[DFT-PBEsol] Cu2HfTe3 (No. 12), -1.2% uniaxial strain along [100]: volume = 23.6 Å³ per atom; vs experimental value: unstrained Cu2HfTe3 (C2/m): volume 24.42 Å³/atom (diffraction)
[DFT-PBEsol] Hf3Ti5C4S2O2 (No. 6): volume = 12.0 Å³ per atom
[PET-MAD-S 1.6 (machine-learned potential)] NaCu2SbS4 (No. 121): volume = 21.6 Å³ per atom
[r2SCAN+D3(BJ)] C26H16O2 (No. 14): volume = 9.6 Å³ per atom; vs experimental value: volume 10.26 Å³/atom (296 K, diffraction)
[r2SCAN+D3(BJ)] GeH3Cl (Cmc21): volume = 15.6 Å³ per atom
[OFR2] Ta3Fe (No. 223): volume = 15.9 Å³ per atom
[DFT (r2SCAN)] GaAl4PAs4 (No. 44): volume = 22.3 Å³ per atom
[r2SCAN+D3(BJ)] LaFCl2 (P63/mmc), +1.6% biaxial strain in the (0001) plane: volume = 24.3 Å³ per atom
[N12] InAl4N5 (No. 44): volume = 11.0 Å³ per atom
[MACE-MPA-0 (machine-learned potential)] K2Se5 (No. 12), at 2 GPa: volume = 28.1 Å³ per atom
[PET-OMAD-S+D3(BJ) (machine-learned potential)] BeCd6Te7 (R3): volume = 30.9 Å³ per atom
[DFT (r2SCAN)] MgSc3O (Cmmm): volume = 18.3 Å³ per atom